DFT results

Compound	Symmetry	Case	experimental value	Method	Remark	Result
trigonal Au3In4Sn2	P-3m1	P-3m1 ordering, 67% unlike pairs	-	PBE	-	density of states within about 0.2 eV of the Fermi level 0.356 states/eV per atom
rhombohedral MgPbSSe	R3m	biaxially strained by -2.4% in the (11-20) plane	-	PBE	-	lowest optical phonon at the zone centre (negative if imaginary) 67.41 cm⁻¹
hexagonal Be2Mn	P6_3/mmc	biaxially strained by -0.8% in the (0001) plane	-	PBEsol	-	strain normal to the (0001) plane 0.329 %
rhombohedral C2HfTa	R-3m	-	Ta0.5Hf0.5C (alloy, rock salt, Fm-3m): density 13.6 g/cm³ (X-ray diffraction)	PBEsol	-	lattice constant a 3.189 Å; lattice constant c 15.69 Å; density 13.82 g/cm³; mean distance to the nearest neighbour 2.245 Å
hexagonal BeSiZr	P6_3/mmc	biaxially strained by +0.75% in the (10-10) plane	-	PBEsol	-	energy relative to the unstrained cell 1.428 meV/atom; mean in-plane stress, positive in tension 2.251 GPa
monoclinic Li2Pd7Pt7	C2	+1.5% biaxial (001) strain at constant perpendicular cell length	-	PET-OMat-S (machine-learned potential)	-	energy relative to the unstrained cell 7.832 meV/atom; mean in-plane stress, positive in tension 5.384 GPa
hexagonal BiC2Nb	P6_3mc	at a pressure of 1 GPa	-	PET-OMAD-S+D3(BJ) (machine-learned potential)	-	volume 17 Å³/atom
tetragonal Al2CuNi	P4/mmm	-	-	r²SCAN	-	bulk modulus 156 GPa
rhombohedral germanium selenide	-	-	GeSe (Pnma): volume 22.57 Å³/atom (diffraction)	PET-OMat-S (machine-learned potential)	-	volume 24 Å³/atom
SiO2	Pna21	+1.2% uniaxial strain along [001]	-	PBEsol	-	energy relative to the unstrained cell 0.273 meV/atom; uniaxial stress, positive in tension 0.710 GPa
calcite-type vanadium borate	-	moments aligned ferromagnetically	-	AM05	doubtful: it includes the strain energy of another functional's geometry	formation energy -2.4 eV/atom
L12 FeNi3	Pm-3m	-	ordered moment 2.75 μB (for Fe, neutron diffraction)	LDA	-	density of states within about 0.2 eV of the Fermi level 0.764 states/eV per atom; spin polarisation near the Fermi level -58.71 %; largest spin moment on one atom 2.794 μB
monoclinic ordered Ge0.3125Si0.6875	Pm	biaxially strained by -1% in the (001) plane	-	PBE	-	mean electron effective mass 0.27 m_e
trigonal InN3Sc2	P-3m1	-	-	GW (G₀W₀@PBE)	-	calculated smallest direct gap 3.092 eV
B20 nickel monosilicide	P2_13	+4.5% axial strain along [110] at fixed cross-section	-	PBE	-	mean distance to the nearest neighbour 2.392 Å; shortest distance from Si to its first shell of neighbours 2.371 Å; longest distance from Si to its first shell of neighbours 2.511 Å
tetragonal tantalum arsenide	I4_1md	-	-	MACE-MPA-0 (machine-learned potential)	-	formation energy -0.5 eV/atom
orthorhombic ordered Sn0.25Ge0.75O2	Immm	-	-	PBEsol	-	density 6.345 g/cm³; mean distance to the nearest neighbour 1.906 Å; lattice constant a 5.948 Å; lattice constant b 6.345 Å; lattice constant c 6.444 Å; mean distance from the Sn site to its 6 nearest neighbours 2.029 Å
tungsten	-	+2% biaxial (001) strain at constant perpendicular cell length	-	spline MEAM (force field)	-	energy relative to the unstrained cell 27.23 meV/atom; mean in-plane stress, positive in tension 12.66 GPa
tetragonal HfMg2O6Sn	P4/mmm	-	-	PBEsol	doubtful	hole mass (harmonic mean over directions) 1.701 m_e
orthorhombic ordered Ge0.5Si0.5O2	C222_1	-	-	HSE06@PBE	-	calculated band gap 6.1 eV
α-sodium aluminate	-	-	-	r²SCAN	-	mean electron effective mass 0.41 m_e
monoclinic GaInSTe	Pm	biaxially strained by +0.8% in the (001) plane	-	PBE	-	volume 31 Å³/atom
cubic NaTaO3	Pm-3m	+3% biaxial strain in the (001) plane, other dimensions held	unstrained NaTaO3 (perovskite): band gap 4.0 eV (approximate value)	HSE06@PBE	-	calculated band gap 4.0 eV
KNO3	Pmmn	started as P21/c	KNO3 (R3m): volume 15.04 Å³/atom (123 K, diffraction)	LDA	-	volume 12 Å³/atom
orthorhombic ordered CsCl0.6Br0.4	Cmmm	uniaxially strained by +2% along [010]	-	PBEsol	-	mean electron effective mass 0.32 m_e
10H-silicon carbide	P3m1	biaxially strained by +1.2% in the (0001) plane	unstrained SiC (P3m1): volume 10.34 Å³/atom (diffraction)	PBEsol	-	volume 11 Å³/atom
monoclinic ordered NbAs0.5P0.5	Pc	uniaxially strained by -1% along [100]	-	PET-OMAD-S (machine-learned potential)	-	volume 16 Å³/atom
CsPb4As3	P4/mmm	-	-	PBE	-	density of states within about 0.2 eV of the Fermi level 0.230 states/eV per atom
alpha-tin monoxide	P4/nmm	biaxially strained by +1.6% in the (100) plane	-	LDA	-	lowest optical phonon at the zone centre (negative if imaginary) 111.8 cm⁻¹
tetragonal sulfur dioxide	P4_32_12	-	-	PBEsol	-	bulk modulus 4 GPa
rhombohedral Hf2N5Nb2Ru	R3m	-	-	PBEsol	-	formation energy -1.2 eV/atom
AlB2-type CaSi2	P6/mmm	-	-	LDA	doubtful: it includes the strain energy of another functional's geometry	energy relative to the R-3m structure 53.86 meV/atom